Calculations on orthorhombic CaPt in Pnma with r2SCAN yield an atomic volume of 23 Å3/atom.
Calculations on defect chalcopyrite CdAl2Se4 with HSE06 yield a calculated minimum direct band gap of 3.13 eV and a calculated Eg (with SOC) of 2.99 eV. As measured, it has a band gap of 3.08 eV (13 K, optical energy gap).
Calculations on YScBr3 in C2/m with HSE06+D3 yield a net spin moment of 0.0 μ_B/atom.
With r2SCAN+rVV10, we obtain for tetragonal In4GeTe4 in I-4 a net spin moment of 0.0 μ_B/atom.
Calculations on trigonal Mg6PdTi5Br36 in P321 with HSEsol yield an atomic volume of 29 Å3/atom.
With r2SCAN+rVV10, we obtain for orthorhombic InAlSiTe4 in I222 a density of 4.90 g/cm^3, an energy above the lowest-energy combination of other phases of 91 meV per atom and a cohesive energy of the solid of 3.32 eV per atom.
Calculations on ZnAl2TiN4 in Pc with r2SCAN yield a density of 4.15 g/cm^3, an energy above the lowest-energy combination of other phases of 21 meV per atom and a cohesive energy of the solid of 5.39 eV per atom.
With HSE06, we obtain for monoclinic LiSn2O3(OH)3 in Cm a calculated band gap Eg of 4.9 eV.
Calculations on GaAl5Sb2As4 in P-4m2 with r2SCAN+rVV10 yield an atomic volume of 25 Å3/atom.
Calculations on V2Tc in P-3m1 with r2SCAN yield a mean energy for a set of vacant lattice sites of 3.17 eV.
Calculations on monoclinic CsSc5Hf2Se6S6 in C2/m with r2SCAN+rVV10 yield a net spin moment of 0.0 μ_B/atom.
Calculations on the (101) surface plane of orthorhombic NiIrSn2 in Pnnm (spin polarization neglected) with r2SCAN+rVV10 yield a surface energy σ of 1.6 J/m^2.